First-principles data

Compound  Space group  System  measured  Theory  Result
GaAlSb2  R3m  (11-20) surface, 6.6 Å film  -  PBE  ionization potential (IP) 4.75 eV
altaite (PbTe)  -  -  volume 33.73 Å³/atom (diffraction)  WC  V/N 33.9 Å³ per atom
TiVC2  R-3m  (11-20) surface, 9.0 Å film  -  PBE  E_vac − E_F 4.02 eV
HfNbC2  P4/mmm  -  -  r²SCAN+SOC  mean density of states in a window of roughly ±0.4 eV centred on E_F 0.255 states/eV per atom
baddeleyite (ZrO2)  -  -  band gap 5.5 eV  LDA  calculated band gap 3.60 eV
α-Ca  -  (1 1 0) facet, 9.6 Å film  -  PBEsol  γ_surf 0.59 J m⁻²
Zr2SnPtS8  C2/m  sheet, 2 layers  -  PBE+D3(BJ)  calculated band gap 1.12 eV
Ti2Pd3  Cmcm  (001) surface, 6.8 Å film  -  PBEsol  γ_surf 1.76 J m⁻²
Pd2GeSi  Pmn2_1  (1 0 0) facet, 3.5 Å film  -  PBE  E_vac − E_F 4.75 eV
ThRhSi3  I4mm  Zn substitutional on Si (4-fold site), 1 in 15  -  PBEsol  mean density of states in a window of roughly ±0.4 eV centred on E_F 0.384 states/eV per atom
Cd3S2Se  P3m1  (11-20) facet, 4.3 Å film  -  PBE  conduction band minimum below the vacuum level 3.89 eV
LiAgH3  R3c  (11-20) facet, 7.5 Å film  -  PBE  mean density of states in a window of roughly ±0.2 eV centred on E_F 0.084 states/eV per atom